## orthorhombic PbVO3Cl (Pnma)
vdW-DF3-opt2 results
a-axis length: 10.068 Å
lattice parameter b: 5.270 Å
unit-cell parameter c: 7.141 Å
lab value: a = 10.03, b = 5.273, c = 7.173 Å (295 K, powder X-ray diffraction, on the paper's own axes)

## monoclinic KEuGeS4 (P21)
AM05 results
a-axis length: 6.637 Å
lattice parameter b: 6.612 Å
unit-cell parameter c: 8.801 Å
beta: 107.20 degrees

## orthorhombic BaV2O6·H2O (P212121)
optB86b-vdW results
a-axis length: 7.362 Å
lattice parameter b: 8.990 Å
unit-cell parameter c: 9.751 Å

## C15 LuRh2 (Fd-3m)
hybrid DFT (HSE06) results
a-axis length: 7.408 Å
lab value: a = 7.355 Å (diffraction)

## tiemannite (mercury selenide)
PBE+D3 results
a-axis length: 6.172 Å
lab value: a = 6.085 Å (zincblende, 293 K)

## hcp Gd (P63/mmc)
vdW-DF-cx results
a-axis length: 3.550 Å
unit-cell parameter c: 5.663 Å
lab value: a = 3.631, c = 5.777 Å (hcp, 293 K)

## HoIr2 (Fd-3m)
optB86b-vdW results
a-axis length: 7.511 Å
lab value: a = 7.49 Å (C15 Cu2Mg type)

## demicheleite-(Br) (BiSBr) (Pnma)
MS2 results
a-axis length: 8.227 Å
lattice parameter b: 4.034 Å
unit-cell parameter c: 10.253 Å
lab value: a = 8.155, b = 4.064, c = 9.86 Å (powder X-ray diffraction, on the paper's own axes)

## orthorhombic BiCu3S3 (bismuth copper sulfide) (P212121)
HSE06+D3 results
a-axis length: 6.406 Å
lattice parameter b: 7.436 Å
unit-cell parameter c: 10.409 Å
lab value: a = 6.706 Å (300 K, powder XRD, on the paper's own axes)

## orthorhombic Ag2PdO2 (silver palladium oxide) (Immm)
HSE06+D3 results
a-axis length: 2.972 Å
lattice parameter b: 4.504 Å
unit-cell parameter c: 9.848 Å
lab value: a = 3.008, b = 4.555, c = 9.898 Å (diffraction, on the paper's own axes)

## tetragonal ZrSiS (zirconium silicon sulfide) (P4/nmm)
B3LYP results
a-axis length: 3.593 Å
unit-cell parameter c: 8.169 Å
lab value: a = 3.545, c = 8.058 Å (tetragonal PbFCl type, single crystal, 293 K, single-crystal X-ray diffraction)

## cubic MgCr2O4 (magnesium chromite) (Fd-3m)
DFT (PBE) results
a-axis length: 8.390 Å
lab value: a = 8.32 Å (H1_1 (spinel type), diffraction)

## orthorhombic Cs2CdSn3Se8 (cesium cadmium tin selenide) (P212121)
revPBE results
remark: it relaxed far from the starting structure
a-axis length: 8.328 Å
lattice parameter b: 15.025 Å
unit-cell parameter c: 19.381 Å
lab value: a = 7.934, b = 12.734, c = 18.539 Å (293 K, diffraction, on the paper's own axes)

## monoclinic NaLiHSiB3O8 (P21/c)
optB86b-vdW results
a-axis length: 6.746 Å
lattice parameter b: 13.864 Å
unit-cell parameter c: 7.670 Å
beta: 124.04 degrees

## orthorhombic Y-Ga compound YGa (Cmcm)
r2SCANh results
a-axis length: 4.327 Å
lattice parameter b: 10.845 Å
unit-cell parameter c: 4.078 Å
lab value: a = 4.302, b = 10.86, c = 4.073 Å (on the paper's own axes)

## xenotime-type lutetium phosphate
BEEF-vdW results
a-axis length: 6.899 Å
unit-cell parameter c: 6.017 Å
lab value: a = 6.798, c = 5.961 Å (zircon)